Simulation summary

1. Al2AsInP2 (I-4m2, tetragonal), -4.5% (110) biaxial strain: MACE-MPA-0 (machine-learned potential) average volume per atom 22 Å³ per atom
2. Ba2SrMg (Cmmm): r²SCAN average volume per atom 52 Å³ per atom
3. Cu2O6RbSc3 (C2/m, monoclinic): LDA+U average volume per atom 13 Å³ per atom
4. SrMgAuSi2 (I-4m2): PET-OMat-S (machine-learned potential) average volume per atom 21 Å³ per atom
5. EuGe3Ni (I4mm, tetragonal): r²SCAN average volume per atom 18 Å³ per atom
6. phase III KNO3: SevenNet-0 (machine-learned potential) average volume per atom 16 Å³ per atom [experiment: volume = 15.53 Å³/atom (298 K, diffraction)]
7. CdCuGaS3 (Cm, monoclinic): r²SCAN average volume per atom 21 Å³ per atom
8. ordered TaSi1.5Ge0.5C2 (I-4m2, tetragonal), -1.5% (110) biaxial strain: HSE06 average volume per atom 13 Å³ per atom
9. Al2AsInSb2 (P3m1, trigonal): PET-MAD-S 1.6 (machine-learned potential) average volume per atom 29 Å³ per atom
10. ordered Nb2In0.5Ga0.5C (P-6m2, hexagonal): BEEF-vdW average volume per atom 15 Å³ per atom
11. NNbO2Sr (P4mm, tetragonal): SevenNet-l3i5 (machine-learned potential) average volume per atom 14 Å³ per atom
12. La2Rh (R-3m, rhombohedral), -1.6% (0001) biaxial strain: PET-MAD-S 1.6 (machine-learned potential) average volume per atom 31 Å³ per atom